Computed values

Q: What does PET-OMat-S (machine-learned potential) give for Ir<sub>2</sub>Co<sub>7</sub>Ni (P3m1)?
A: The Hill-averaged shear modulus G<sub>H</sub> is 106.3 GPa, the E<sub>Hill</sub> is 270.4 GPa, the stiffness matrix element C11 is 366.0 GPa, the stiffness matrix element C12 is 136.1 GPa, the stiffness matrix element C13 is 104.2 GPa and the stiffness matrix element C33 is 357.4 GPa.

Task: estimate the hybrid DFT (HSE06) result for LaIr2GaSi (I4mm).
Answer: calculated band gap E<sub>g</sub> 0.0 eV

Task: estimate the BEEF-vdW result for C<sub>2</sub>H<sub>6</sub>N<sub>4</sub>Se<sub>2</sub> (P2<sub>1</sub>/c) (at 3 GPa).
Answer: conduction-band effective mass 2.38 m₀

Q: What does DFT (PBEsol) give for KTaO3 (Pm-3m) (-1% biaxial strain in the (110) plane) (remark: doubtful)?
A: The m<sub>h</sub>* (harmonic average over directions) is 1.433 m₀.

Q: What does TM give for NbNi2Si2 (I4/mmm)?
A: The N(E) within ~0.2 eV of E<sub>F</sub> is 0.575 states/eV per atom.

Q: What does CHGNet 0.3.0 (machine-learned potential) give for FeCoPdNi (P2/m) (+1% equibiaxial strain in (001))?
A: The volume is 12 Å3/atom.

Q: What does PBEsol+SOC give for Ag<sub>2</sub>FeCuP<sub>2</sub>O<sub>8</sub> (P-4)?
A: The maximum site-projected spin moment is 3.697 μ_B and the maximum absolute local orbital moment is 0.019 μ_B.

Task: estimate the WC result for Zr<sub>2</sub>Si (P6<sub>3</sub>/mmc).
Answer: N(E) within ~0.2 eV of E<sub>F</sub> 0.415 states/eV per atom

Q: What does DFT (r2SCAN) give for Ge3Si4C3 (R3m)?
A: The formation energy is 0.5 eV atom⁻¹.

Q: What does optPBE-vdW give for In3AlN3Sb (Pm)?
A: The N(E) within ~0.2 eV of E<sub>F</sub> is 0.189 states/eV per atom.

Task: estimate the DFT (r2SCAN) result for La3Cu (Imm2).
Answer: formation energy 0.0 eV atom⁻¹

Task: estimate the DFT (PBEsol) result for LiLu2NbO6 (P21/c) (+1.6% biaxial strain in the (010) plane, other dimensions held).
Answer: conduction-band effective mass 1.31 m₀

Q: What does rVV10 give for Mg<sub>7</sub>Zn (P-6m2) (-0.5% [1-100] uniaxial strain) (remark: doubtful)?
A: The N(E) within ~0.2 eV of E<sub>F</sub> is 0.342 states/eV per atom.

Q: What does DFT (PBEsol) give for MnF3 (C2/c) (spins 90° spiral)?
A: The net spin moment is 0.0 μ_B/atom.

Task: estimate the DFT (r2SCAN) result for CaPb<sub>2</sub>S<sub>3</sub> (I4/mmm).
Answer: conduction-band effective mass 0.24 m₀

Task: estimate the RS-DDH result for C<sub>2</sub>H<sub>4</sub>O<sub>2</sub>SSe (Pc) (at 3 GPa).
Answer: calculated band gap E<sub>g</sub> 5.1 eV

Q: What does DFT (r2SCAN) give for V<sub>3</sub>Ta<sub>2</sub>Al (P4/mmm)?
A: The formation energy is -0.1 eV atom⁻¹.

Task: estimate the hybrid DFT (HSE06) result for BaSiP<sub>2</sub>O<sub>8</sub> (C2/m) (-0.8% equibiaxial strain in (001)).
Answer: volume 12 Å3/atom

Q: What does r2SCAN+D3(BJ)-ATM give for GeH<sub>3</sub>Cl (Cmc2<sub>1</sub>) (at 2 GPa)?
A: The volume is 14 Å3/atom.

Q: What does DFT (PBEsol) give for Ni<sub>7</sub>Pt<sub>2</sub> (P-62m)?
A: The bulk elastic modulus is 230 GPa.

Q: What does rev-vdW-DF2 give for Mo<sub>4</sub>SeTe<sub>7</sub> (P3m1) (-1.2% equibiaxial strain in (0001))?
A: The volume is 25 Å3/atom.

Q: What does PET-OMAD-S (machine-learned potential) give for Li<sub>2</sub>TlGaSe<sub>2</sub>Te<sub>2</sub> (P1)?
A: The Hill-averaged shear modulus G<sub>H</sub> is 11.36 GPa, the E<sub>Hill</sub> is 30.06 GPa, the ν<sub>VRH</sub> is 0.323, the polycrystalline longitudinal sound velocity is 2.882 km/s, the transverse sound velocity v<sub>t</sub> of the polycrystalline aggregate is 1.472 km/s and the Debye characteristic temperature from elastic data is 162.2 K.

Experimentally, unstrained Ag6Ge2O7 (P21) has a volume of 14.50 Å³/atom (diffraction).
Q: What does DFT (PBEsol) give for Ag6Ge2O7 (P21) (+1% uniaxial strain along [001])?
A: The volume is 14 Å3/atom.

Q: What does TASK give for O (C2/m) (at 3 GPa) (remark: doubtful)?
A: The conduction-band effective mass is 1.54 m₀.